Simulation summary

Calculations on Li$_8$PtO$_6$ (R-3, No. 148) with r²SCAN yield a calculated VBM–CBM gap of 2.6 eV.
With r²SCAN, we obtain for In$_2$CuSn$_3$ (P6$_3$/mmc, No. 194) an E$_f$ of 0.1 eV per atom.
Calculations on Cs2PtI6 (Fm-3m) with PBE yield an E$_f$ of -1.0 eV per atom.
With PBEsol, we obtain for SrMg (Pm-3m, No. 221) (at 4 GPa) a calculated VBM–CBM gap of 0.0 eV.
With MACE-MPA-0 (machine-learned potential), we obtain for C5Si7 (P3m1) a K$_0$ of 138 GPa.
With PBEsol, we obtain for BaSnTi$_2$O$_6$ (Pmm2, No. 25) a directionally averaged hole effective mass (harmonic mean) of 0.624 m0.
With PBE, we obtain for a two-dimensional (2D) nanosheet of Fe$_2$AsI (+1% uniaxial strain in its plane, at right angles to a shortest lattice vector) a magnetic moment of 1.3 μB per atom.
Calculations on beta-silicon nitride (started as P63/m) with PBEsol (remark: without LO-TO splitting) yield a highest-frequency Γ mode without LO–TO splitting of 1043 cm^-1. In the lab, it shows a highest zone-centre phonon of 1045 cm⁻¹ (beta, ceramic, 300 K, micro-Raman).
Calculations on Ba$_2$ScTaO$_6$ (P4/mmm, No. 123) with SevenNet-l3i5 (machine-learned potential) yield a Voigt–Reuss–Hill shear modulus of 87.93 GPa, a VRH-averaged elastic modulus E of 218.3 GPa, an elastic constant C$_{11}$ of 288.9 GPa, an elastic constant C$_{12}$ of 86.75 GPa, an elastic constant C$_{13}$ of 76.70 GPa and an elastic constant C$_{33}$ of 220.1 GPa.
With PBE, we obtain for TiNbRu$_2$ (Fm-3m, No. 225) a ⟨v$_F$⟩ of 3.255 10⁵ m/s, a Voigt–Reuss–Hill shear modulus of 67.84 GPa, a VRH-averaged elastic modulus E of 185.0 GPa, an elastic constant C$_{11}$ of 297.0 GPa, an elastic constant C$_{12}$ of 190.0 GPa and an elastic constant C$_{44}$ of 79.50 GPa.
With HSE06@PBE, we obtain for β-Ge3N4 (P63/m) a calculated VBM–CBM gap of 3.3 eV.
With PBEsol, we obtain for VIn$_3$O$_6$ (R3, No. 146) a density of 6.838 g/cc, an avg. NN distance r$_{NN}$ of 2.041 Å, a lattice parameter a of 5.403 Å, a cell length c of 14.16 Å and an average nearest-neighbor distance at the 6-coordinate V site of 2.011 Å.
With RPBE, we obtain for a two-dimensional (2D) nanosheet of In$_2$SbF (remark: doubtful) an ionisation energy of 4.1 eV.
Calculations on La2FeAlO6 (P4/mmm) with PBE yield a magnetic moment of 0.2 μB per atom.
Calculations on monoclinic Bi1 Ge1 Sb1 Te4 (C2/m) ((010) biaxial strain, ε = +0.5%) with PBEsol yield a mean atomic volume of 30 A^3/atom.
With PBEsol, we obtain for Li$_4$BN$_2$Cl (P4/mmm, No. 123) a Voigt–Reuss–Hill shear modulus of 9.53 GPa, a VRH-averaged elastic modulus E of 23.15 GPa, an elastic constant C$_{11}$ of 72.23 GPa, an elastic constant C$_{12}$ of 36.20 GPa and an elastic constant C$_{13}$ of -0.33 GPa.
Calculations on CuCo$_7$ (P4/mmm, No. 123) with PBEsol (remark: doubtful: it includes the strain energy of another functional's geometry) yield an E$_f$ of 0.1 eV per atom.
Calculations on rutile germania with SevenNet-l3i5 (machine-learned potential) (remark: without LO-TO splitting) yield a highest-frequency Γ mode without LO–TO splitting of 793 cm^-1. In experiments on it, the highest zone-centre phonon is 873 cm⁻¹ (rutile-type, 300 K, micro-Raman spectroscopy).
Calculations on Ni$_4$GeSi (P-6m2, No. 187) (on the lattice of Pt4GeSi) with PBE yield a near-Fermi-level density of states (DOS, window half-width ≈ 0.2 eV) of 0.837 states/eV per atom.
With LDA, we obtain for a two-dimensional (2D) nanosheet of platinum diselenide (+1% uniaxial strain in its plane, at right angles to a shortest lattice vector) a calculated VBM–CBM gap of 1.3 eV.
With r²SCAN, we obtain for Sn$_3$Ge$_4$SeTe$_6$ (Cm, No. 8) a mean atomic volume of 30 A^3/atom.
With PBEsol, we obtain for WMo$_3$ (Cmmm, No. 65) (-4.5% uniaxial strain along [010], other dimensions held) a lowest zone-center optical phonon frequency (negative if imaginary) of 102.5 cm^-1.
Calculations on CdZn$_2$Te$_3$ (P3m1, No. 156) (at 2 GPa) with PBE yield a mean atomic volume of 30 A^3/atom.
Calculations on Cd5HgS6 (P3m1) (+2.25% shear strain between [0001] and [11-20]) with HSE06@PBE yield a calculated VBM–CBM gap of 1.5 eV.